First-principles data

tetragonal Zn<sub>3</sub>Mg<sub>2</sub>O<sub>5</sub> (I-4m2, no. 119), Vac<sub>Zn</sub><sup>×</sup> (site 1 of 2), 50-atom supercell by DFT-PBEsol => total magnetic moment per cell 1.967 μB, largest local spin magnetic moment μ<sub>spin</sub> 0.224 μB
trigonal InSc<sub>2</sub>N<sub>3</sub> (P-3m1, no. 164) by DFT-r2SCAN (remark: doubtful: it includes the strain energy of another functional's geometry) => heat of formation -1.4 eV per atom
rhombohedral ZnS (R3m, no. 160) by PBEsol+D3(BJ) => computed E<sub>g</sub> (direct) 2.171 eV [expt.: ZnS (zincblende, F-43m): band gap 3.8 eV (direct)]
rhombohedral Sn<sub>2</sub>SSe(11-20) surface (R-3m, no. 166), 4.1 Å thick film by DFT-PBEsol => conduction band minimum below the vacuum level 3.6 eV
BiSbTe3 (R3m), sheet, 1 layer by HSE06@PBE => computed band gap E<sub>g</sub> 1.2 eV
ThCr2Si2-type BaRh2As2 (I4/mmm) by DFT-r2SCAN => lattice constant a 4.053 Å, lattice parameter c 13.04 Å, calculated density 7.648 g cm⁻³, average nearest-neighbour interatomic distance 2.644 Å, separation of the closest pair of atoms 2.447 Å [expt.: a = 4.053, c = 12.77 Å (tetragonal ThCr2Si2 type, single crystal X-ray diffraction)]
Sn<sub>3</sub>Ge<sub>3</sub>H<sub>2</sub>, two-dimensional (2D) nanosheet by DFT-PBEsol => lattice constant a 4.287 Å, unit-cell parameter b 7.209 Å, thickness excluding van der Waals radii 12.47 Å
CdSb (Pbca), (010) surface, 12.4 Å film by LAK => ionization potential 4.6 eV
trigonal ZrHf<sub>2</sub>S<sub>2</sub>Se<sub>4</sub> (P3m1, no. 156), As<sub>Se</sub> (site 3 of 4), 1 of 16 replaced by PET-OMat-S+D3(BJ) (machine-learned potential) => substitution energy E<sub>sub</sub> 2.1 eV
rhombohedral Ca<sub>2</sub>PI(11-20) surface (R-3m, no. 166), 12.9 Å thick film by DFT-PBE => conduction band minimum below the vacuum level 2.4 eV
AgCu (P4/nmm), (110) surface, 4.0 Å film by DFT (LDA) (remark: doubtful: the k-mesh, or the interpolation on it, may be too coarse) => average DOS within approximately ±0.2 eV of the Fermi level 0.286 states/eV per atom
AlBSb2 (P3m1), Te substituting for Sb (next to 1 Al and 3 B), 1 in 18 by DFT-PBE (remark: doubtful: it includes the strain energy of another functional's geometry) => substitution energy E<sub>sub</sub> 0.8 eV
tetragonal ZrHfO<sub>4</sub> (P-4m2, no. 115), Vac<sub>Zr</sub><sup>×</sup>, 24-atom supercell by DFT-PBE => total magnetic moment per cell 4 μB, largest local spin magnetic moment μ<sub>spin</sub> 0.776 μB
trigonal Te(10-11) surface, 12.6 Å thick film by PET-OMAD-S (machine-learned potential) (remark: doubtful: the cells may differ in a second way, such as a distortion that only some of them made, so their differences needn't come from the stated change) => surface formation energy 0.2 J/m²
cubic ZnLiP (F-43m, no. 216) by DFT-PBE => mean atomic volume 16 Å3/atom [expt.: volume 16.08 Å³/atom (diffraction)]
δ-Al<sub>3</sub>Ni<sub>2</sub>(0001) surface, 14.8 Å thick film by DFT (LDA) => surface formation energy 1.9 J/m²
orthorhombic CoB(100) surface (Pnma, no. 62), 10.2 Å thick film by DFT (LDA) (remark: doubtful) => average DOS within approximately ±0.2 eV of the Fermi level 0.549 states/eV per atom
tetragonal Pb<sub>2</sub>SnCGe<sub>2</sub>(100) surface (I-4m2, no. 119), 8.3 Å thick film by DFT-PBE (remark: doubtful) => average DOS within approximately ±0.2 eV of the Fermi level 0.306 states/eV per atom
orthorhombic Y<sub>2</sub>PF<sub>3</sub> (Cmmm, no. 65), Si<sub>P</sub>, 1 of 4 replaced by vdW-DF-C09 (remark: doubtful: it includes the strain energy of another functional's geometry) => substitution energy E<sub>sub</sub> 2.5 eV
tetragonal GeC<sub>3</sub>Si<sub>12</sub> (I-4m2, no. 119) by DFT-PBEsol => calculated density 2.870 g cm⁻³, average nearest-neighbour interatomic distance 2.079 Å, lattice constant a 7.132 Å, lattice parameter c 10.14 Å, mean bond length at the Ge site for 4-fold coordination 2.313 Å, mean bond length at the C site for 4-fold coordination 2.018 Å
hexagonal diamond Sn (P6<sub>3</sub>/mmc, no. 194) by DFT-PBEsol => mean atomic volume 35 Å3/atom [expt.: Sn (I41/amd): volume 27.05 Å³/atom (diffraction)]
TaSi2, (0001) film, about 9 Å thick, with W for the outermost Ta by DFT-r2SCAN => computed band gap E<sub>g</sub> 0.0 eV
orthorhombic ZrHfSi<sub>2</sub>(010) surface (Pmc2<sub>1</sub>, no. 26), 15.7 Å thick film by DFT-PBE (remark: doubtful: it includes the strain energy of another functional's geometry) => surface formation energy 2.3 J/m²
trigonal Se (P3<sub>1</sub>21, no. 152), Cu<sub>i</sub><sup>×</sup>, 27-atom supercell, referenced to the pure elements by PBE+D3(BJ) => formation energy 1.4 eV